DFT results

HSE06 gives the Rh-Pt compound RhPt₃ [Pm3̄m] a density of electronic states g(E) within roughly 0.2 eV on either side of the Fermi level of 1.386 states/eV per atom and a mean magnitude of the group velocity on the Fermi surface of 3.813 10⁵ m/s.

PBEsol predicts that ordered Zr₀.₂₅Ti₀.₂₅Hf₀.₅O₂ [Immm] has a lowest zone-center optical phonon frequency (negative if imaginary) of 52.97 1/cm.

LDA gives the copper cadmium gallium telluride CuCd₂GaTe₄ [I4̄] a c13 of 43.20 GPa, a c33 of 67.51 GPa, a c44 of 28.22 GPa, a Hill-averaged Poisson ratio of 0.324, a longitudinal sound speed in the polycrystalline material of 3.623 km s⁻¹ and a polycrystalline transverse sound velocity of 1.847 km s⁻¹.

SOGGA predicts that CdSiN₂ [I4̄2d] (+2.4% equibiaxial strain in (001)) has a lowest zone-center optical phonon frequency (negative if imaginary) of 119.2 1/cm, a mean high-frequency relative permittivity of 5.959, a direction-averaged n(0) of 2.441 and a signed birefringence (nε − nω) of -0.068.

MS2 predicts that the gold nickel antimonide AuNiSb [F4̄3m] has a volume per atom of 18 Å3/atom.

LDA predicts that the cesium rubidium selenide CsRbSe [P4/nmm] has an E_form of -1.3 eV atom⁻¹.

PBEsol gives the Sc-Pd-Ga compound Sc₃PdGa₅ [P6̄2m] a volume per atom of 17 Å3/atom.

PBEsol predicts that the Nb-Pt compound NbPt₃ [I4/mmm] (remark: without LO-TO splitting) has a top zone-centre optical mode of 168 1/cm.

r²SCAN predicts that chalcopyrite CuBSe2 [I-42d] (+1.5% biaxial strain in the (001) plane) has a unit cell dimension a of 5.366 angstrom, a c-axis length of 9.516 angstrom, a D_calc of 5.632 g/cm³, a mean distance to the closest neighbouring atom of 2.172 angstrom, a shortest center-to-vertex distance in the B coordination polyhedron of 2.095 angstrom and a longest B–X distance (X = first-shell neighbor) of 2.095 angstrom.

PBEsol gives V2Al3Zn3 [C222] a density of electronic states g(E) within roughly 0.4 eV on either side of the Fermi level of 0.771 states/eV per atom, a spin polarization near the Fermi level of -2.50 %, a Voigt–Reuss–Hill shear modulus of 65.64 GPa, a polycrystalline Young's modulus (Hill) of 166.5 GPa, a max. Γ phonon freq. (computed cell) of 376.9 1/cm and a maximum spin magnetic moment on a single atom of 0.566 μB.

PBEsol predicts that ordered Hf₁.₅Zr₀.₅NS [P3m1] has a density of electronic states g(E) within roughly 0.2 eV on either side of the Fermi level of 0.392 states/eV per atom, a Voigt–Reuss–Hill shear modulus of 107.9 GPa, a polycrystalline Young's modulus (Hill) of 273.4 GPa, a c11 of 304.3 GPa, a c12 of 120.2 GPa and a c13 of 148.1 GPa.

SCAN gives VPtGa [F-43m] a volume per atom of 16 Å3/atom.

PET-OMat-S (machine-learned potential) gives Ti2MnFePt4 [Cmmm] a Voigt–Reuss–Hill shear modulus of 91.96 GPa, a polycrystalline Young's modulus (Hill) of 217.2 GPa, a max. Γ phonon freq. (computed cell) of 248.4 1/cm, an enthalpy of mixing ΔH_mix from the I4/mmm end members TiFePt₂ and TiMnPt₂ of 0.032 meV per atom, a Hill-averaged Poisson ratio of 0.181 and a longitudinal sound speed in the polycrystalline material of 4.093 km s⁻¹.

SevenNet-l3i5 (machine-learned potential) gives SrAgPtSi2 [I-4m2] a Voigt–Reuss–Hill shear modulus of 32.89 GPa, a polycrystalline Young's modulus (Hill) of 88.39 GPa, a c11 of 138.6 GPa, a c12 of 52.36 GPa, a c13 of 82.73 GPa and a c33 of 143.5 GPa.

PBEsol predicts that MgNb2O6 [C2/m] has a lowest zone-center optical phonon frequency (negative if imaginary) of -75.22 1/cm, a mean high-frequency relative permittivity of 4.468 and a direction-averaged n(0) of 2.114.

HSEsol gives the Ca-Y-Cu-Ga compound CaYCuGa [F4̄3m] a computed electronic band gap of 0.0 eV.

PBEsol gives InAl2BN4 [P-42m] (+3.6% uniaxial strain along [001]) a computed Eg (direct) of 2.069 eV.

PET-MAD-S 1.6+D3(BJ) (machine-learned potential) gives ZnGeP2 [C222] a volume per atom of 20 Å3/atom. In experiments on ZnGeP2 (I-42d), the volume is 20.05 Å³/atom (diffraction).

PBEsol gives NiPd3Co4 [C222] a longitudinal sound speed in the polycrystalline material of 5.614 km s⁻¹, a polycrystalline transverse sound velocity of 2.852 km s⁻¹ and a θD^el of 413.7 K.

PET-OMat-S (machine-learned potential) gives Mn3FeAg2Al6 [I4mm] an E_form of -0.2 eV atom⁻¹.

MACE-MPA-0 (machine-learned potential) predicts that lanthanum diarsenide (LaAs₂) [P2₁/m] has a volume per atom of 24 Å3/atom. In experiments on LaAs2 (Cc), the volume is 24.90 Å³/atom (295 K, diffraction).

B3LYP gives Pb₃CdSe₂Te₂ [R3m] a computed Eg (direct) of 1.477 eV.

LAK predicts that the Sc-Hf-Ir compound Sc₂HfIr₂ [P3̄m1] (+2.25% [112̄0] uniaxial strain) has a computed electronic band gap of 0.0 eV.

r²SCAN gives the Ti-Ga compound Ti₃Ga [Cmcm] (at the lattice parameters of Ti₃Si) a ρ(300 K) of 53 micro-ohm cm.

r²SCAN gives the calcium magnesium selenide CaMgSe₂ [Cmcm] a hole effective mass (harmonic mean over directions) of 0.438 mₑ.

LDA predicts that the Mg-Mn-Fe-Pt compound Mg₃MnFe₂Pt₆ [Cmmm] (remark: not the ground state) has a total magnetic moment per atom of 0.9 μB per atom.

PBEsol gives ordered Ba₀.₅Sr₀.₅SeO₄ [R3̄] a B0 of 44 GPa.

MACE-MPA-0 (machine-learned potential) predicts that ordered Sc₀.₅In₀.₅N [R3m] has a c44 of 33.87 GPa, a Hill-averaged Poisson ratio of 0.344, a longitudinal sound speed in the polycrystalline material of 5.785 km s⁻¹, a polycrystalline transverse sound velocity of 2.824 km s⁻¹ and a θD^el of 379.6 K.

PBEsol+D3 gives CsInO2 [R-3m] a lowest zone-center optical phonon frequency (negative if imaginary) of 62.23 1/cm.

PBEsol gives Ir3Ga2Al [P4/mmm] a c33 of 312.7 GPa, a c44 of 87.40 GPa, a Hill-averaged Poisson ratio of 0.363, a longitudinal sound speed in the polycrystalline material of 4.776 km s⁻¹, a polycrystalline transverse sound velocity of 2.217 km s⁻¹ and a θD^el of 311.2 K.

OFR2 predicts that the scandium lanthanum silicide Sc₂LaSi₆ [P6/mmm] has a volume per atom of 18 Å3/atom.

PBEsol predicts that the Nb-Ru-Co compound Nb₂Ru₃Co [R3̄m] has a lowest zone-center optical phonon frequency (negative if imaginary) of -126.0 1/cm.